Computed values

Within r²SCAN, TaTiCN (P3m1) is found to have a resistivity ρ at 300 K of 26.8 μΩ·cm.
As measured, unstrained WC (hexagonal, P-6m2) has a resistivity of 20 μΩ cm (293 K). hexagonal tungsten carbide (P$\bar{6}$m2) (+1.5% equibiaxial strain in (10$\bar{1}$0)) was studied in PBEsol, where its resistivity ρ at 300 K equals 12.2 μΩ·cm.
L11 PtCu (R-3m) was studied in PBEsol, where its resistivity ρ at 300 K equals 3.2 μΩ·cm.
In experiments on CaSi (Cmcm), the resistivity is 282 μΩ cm (polycrystal, 273 K). CrB-type CaSi (Cmcm) was studied in r²SCAN, where its resistivity ρ at 300 K equals 37.4 μΩ·cm.
Measurements on unstrained Mg (hcp, P63/mmc) find a resistivity of 4.4 μΩ cm. hcp magnesium (-3% equibiaxial strain in (0001)) was studied in PBEsol, where its resistivity ρ at 300 K equals 3.6 μΩ·cm.
As measured, Hf2Ge (I4/mcm) has a resistivity of 40 μΩ cm (polycrystal, 293 K, four-probe). Hf$_2$Ge (I4/mcm) was studied in PBEsol, where its resistivity ρ at 300 K equals 21.9 μΩ·cm.
CsCl-type ruthenium monosilicide (Pm$\bar{3}$m) was studied in r²SCAN, where its resistivity ρ at 300 K equals 4.7 μΩ·cm.
Within PBEsol, AlCuAgTa (P4mm) is found to have a resistivity ρ at 300 K of 10.6 μΩ·cm.
Within PBEsol, ordered W$_{0.875}$Mo$_{0.125}$ (P$\bar{4}$m2) is found to have a resistivity ρ at 300 K of 14.4 μΩ·cm.
Within PBEsol, MoPt (Pmma) is found to have a resistivity ρ at 300 K of 21.0 μΩ·cm.
In experiments on V (Im-3m) at ambient pressure, the resistivity is 20 μΩ cm (293 K). vanadium (Im$\bar{3}$m) (under 8 GPa pressure) was studied in r²SCAN (remark: doubtful), where its resistivity ρ at 300 K equals 25.8 μΩ·cm.
Within r²SCAN, TaHfC2 (P-3m1) (on the lattice of TaNbC2) is found to have a resistivity ρ at 300 K of 26.3 μΩ·cm.